{"formula": "4Hb-TaSe₂", "case": "(101̄0)-plane biaxial strain: +1.2%", "expt.": "unstrained TaSe2 (P63/mmc): volume = 21.67 Å³/atom (diffraction)", "xc": "r2SCAN+D3(BJ)", "volume per atom [Å³/atom]": 22}
{"formula": "As2 Nb1", "sg": "C2/m", "case": "(100)-plane biaxial strain: -3%", "expt.": "unstrained As2 Nb1 (C2/m): volume = 18.01 Å³/atom (295 K, diffraction)", "xc": "SOGGA", "volume per atom [Å³/atom]": 17}
{"formula": "Mg3PdGa2Al3", "sg": "P-62m", "xc": "r2SCAN-L", "volume per atom [Å³/atom]": 18}
{"formula": "Ge2 S2 Te1 Zn1", "sg": "P3̄m1", "xc": "r²SCAN", "volume per atom [Å³/atom]": 21}
{"formula": "Au3 Cu2", "sg": "R3̄m", "xc": "MACE-MPA-0 (machine-learned potential)", "volume per atom [Å³/atom]": 16}
{"formula": "C1 N4 Ta5", "sg": "R3̄m", "xc": "GGA-PBEsol", "volume per atom [Å³/atom]": 11}
{"formula": "Al2SeS", "sg": "Cm", "xc": "rev-vdW-DF2", "volume per atom [Å³/atom]": 24}
{"formula": "Ba6 O8 Sn1", "sg": "Fm3̄m", "case": "(001)-plane biaxial strain: +3%", "xc": "HSE", "volume per atom [Å³/atom]": 21}
{"formula": "Cd1 O4 Zn3", "sg": "P4̄m2", "case": "(001)-plane biaxial strain: -1.5%", "xc": "rSCAN", "volume per atom [Å³/atom]": 13}
{"formula": "Al2 Ru3 Si1", "sg": "Cmmm", "case": "(100)-plane biaxial strain: +4.5%", "xc": "r²SCAN", "volume per atom [Å³/atom]": 14}
{"formula": "As1 Ba2 Bi1 Zn1", "sg": "P2₁/m", "case": "(010)-plane biaxial strain: -2%", "xc": "HSE", "volume per atom [Å³/atom]": 35}
{"formula": "Cr7Sn", "sg": "Pm-3", "xc": "r²SCAN", "volume per atom [Å³/atom]": 13}
{"formula": "SnS", "sg": "Pm-3m", "expt.": "SnS (Pnma): volume = 24.31 Å³/atom (diffraction)", "xc": "GGA-PBEsol", "volume per atom [Å³/atom]": 21}
{"formula": "hcp Ru", "sg": "P6₃/mmc", "case": "uniaxial strain ε = +1.5% along [112̄0]", "expt.": "unstrained Ru (P63/mmc): volume = 13.55 Å³/atom (diffraction)", "xc": "WC", "volume per atom [Å³/atom]": 14}
{"formula": "HTT La₂NiO₄", "expt.": "volume = 13.52 Å³/atom (diffraction)", "xc": "r²SCAN", "volume per atom [Å³/atom]": 13}
{"formula": "C1 Hf1 Ta2", "sg": "Cmmm", "case": "Cmmm configuration, 44% heteroatomic pairs", "xc": "r²SCAN", "volume per atom [Å³/atom]": 16}